First-principles data

hexagonal LaRh3B2 (P6/mmm) was studied in r2SCAN, where its V/N equals 14 Å^3/atom. Experimentally, it has a volume of 13.63 Å³/atom (diffraction).
Within r2SCAN, trigonal Mg3SbAs (P3m1) is found to have a crystallographic density Dx of 3.77 g/cm^3.
Within r2SCAN, the (103) surface of ZrNi2Si2 (I4/mmm) (remark: on (103), with the saddle 0.10 eV below the gas) is found to have a r2SCAN E_act for surface dissociation of H2 (gas-phase initial state) of 0.00 eV.
Within r²SCAN+rVV10, rhombohedral Y2CAt2 (R-3m) is found to have a formation enthalpy of -1.0 eV/atom.
Within PBE, tetragonal ReIr2 (I4/mmm) is found to have a crystallographic density Dx of 21.62 g/cm^3, an energy above the convex hull of competing phases of -12 meV/atom, an E_coh per atom of 7.67 eV/atom and an electronic DOS g(EF) of 0.79 per eV per atom.
Within r2SCAN, rhombohedral NbAsS2 (R-3m) is found to have a theoretical bandgap energy of 0.0 eV.
Within VASP (mBJ), 2.6 um of 2H-AlGaN2 at a doping level of 1E16/cm3 is found to have a VBR of 1380 V, a peak breakdown field of 5.54 MV/cm, a common logarithm of the tunnelling current at the onset of breakdown of -6.55 A/cm² and a field for an electron ionization rate of 10⁴ cm⁻¹ of 5.65 MV/cm.
Ga2SnO4Cl2 (C2/m) was studied in r²SCAN+rVV10, where its formation enthalpy equals -1.8 eV/atom.
Within VASP (PBE, k-mesh), NV⁻ in 3C-SiC at (−1, −1, −1)% strain is found to have an E_ZPL of 0.9780 eV and a Stark dipole Δμz of 0.564 D.
Na2ZrP2 (P-3m1) was studied in r2SCAN, where its total magnetic moment per atom equals 0.0 μ_B/atom.
H at an interstitial site (H(i)) in orthorhombic BaLaYMgPo5 (Cmc21) was studied in the study of a defect (r²SCAN+rVV10, against HSE06's band edges), where its energy of formation of the defect with the Fermi energy at the gap centre, in the growth limit that favours it equals 1.57 eV and its E_f(H_i⁺, EF = E_VBM) equals 1.05 eV.
orthorhombic samarium aluminate was studied in r2SCAN, where its incompressibility equals 200 GPa. Experiment gives it a bulk modulus of 198 GPa (orthorhombic perovskite, Brillouin scattering).